DFT (PBEsol) run on HfSb [P63/mmc] finished: volume = 23.6 Å³/atom
DFT (PBEsol) run on Ga8N2AsP3Sb2 [C2] finished: volume = 19.3 Å³/atom
PET-MAD-S 1.6 (machine-learned potential) run on SrMoO4 [I41/amd] finished: volume = 16.8 Å³/atom; vs experiment: SrMoO4 (I41/a): volume = 14.71 Å³/atom (diffraction)
DFT (r2SCAN) run on Mg3Cu2Zn2P4 [P-3m1] finished: volume = 16.2 Å³/atom
DFT (PBEsol) run on Ag2Se [Pn-3m] finished: volume = 29.1 Å³/atom; vs experiment: Ag2Se (P212121): volume = 19.86 Å³/atom (290 K, diffraction)
DFT (PBEsol) run on FeAu [R-3m], spins alternating (10-11) planes finished: volume = 14.5 Å³/atom
hybrid DFT (HSE06) run on Pb3Zn2CdS3Se3 [Cm] finished: volume = 28.4 Å³/atom
optB88-vdW run on La2Au6Tl [P-3m1] finished: volume = 23.2 Å³/atom
PET-OMat-S (machine-learned potential) run on beta-Si3N4 [P63/m] finished: volume = 10.6 Å³/atom; vs experiment: volume = 10.40 Å³/atom (295 K, diffraction)
hybrid DFT (HSE06) run on Rb2ZnSnTe4 [I-42m], -1% uniaxial strain along [001] finished: volume = 36.1 Å³/atom
PET-OMat-S (machine-learned potential) run on MgZn6S6Se [R3m] finished: volume = 21.1 Å³/atom
SevenNet-0 (machine-learned potential) run on CaH2 [Fm-3m], started as fluorite finished: volume = 13.2 Å³/atom; vs experiment: CaH2 (Pnma): volume = 12.23 Å³/atom (293 K, diffraction)
DFT (PBEsol) run on MgSnCSe [Pmm2] finished: volume = 20.6 Å³/atom
DFT (PBEsol) run on Au2Cu [Cmcm], +1% biaxial strain in the (001) plane finished: volume = 15.3 Å³/atom
DFT (PBEsol) run on Tl5Br4I [C2/m] finished: volume = 36.2 Å³/atom
PET-OMat-S+D3(BJ) (machine-learned potential) run on O [P42/mnm], at 4 GPa (remark: doubtful: it relaxed to a cell whose proportions differ from the given one's by over 8%) finished: volume = 13.5 Å³/atom
DFT (PBEsol) run on In5Sn2 [C2/m], +1% uniaxial strain along [100] finished: volume = 25.7 Å³/atom
DFT (PBEsol) run on CsLaSTe [R3m] finished: volume = 36.2 Å³/atom
AM05 run on HfPdGa [P-62m] finished: volume = 16.7 Å³/atom; vs experiment: HfPdGa (P-62c): volume = 16.99 Å³/atom (293 K, diffraction)
SevenNet-0 (machine-learned potential) run on Ba6Ni5O15 [R32] finished: volume = 14.4 Å³/atom
MACE-MPA-0 (machine-learned potential) run on Mn2Pt5Co [P3m1], +3% biaxial strain in the (0001) plane finished: volume = 15.3 Å³/atom
PET-OMat-S (machine-learned potential) run on LaMnGe [P4/nmm], +1% uniaxial strain along [001] finished: volume = 22.0 Å³/atom
HISS run on Ba3Al2In4 [C2/m], at 6 GPa finished: volume = 28.3 Å³/atom
DFT (r2SCAN) run on BaSrLaTaO6 [Cm], +3% uniaxial strain along [001] finished: volume = 15.9 Å³/atom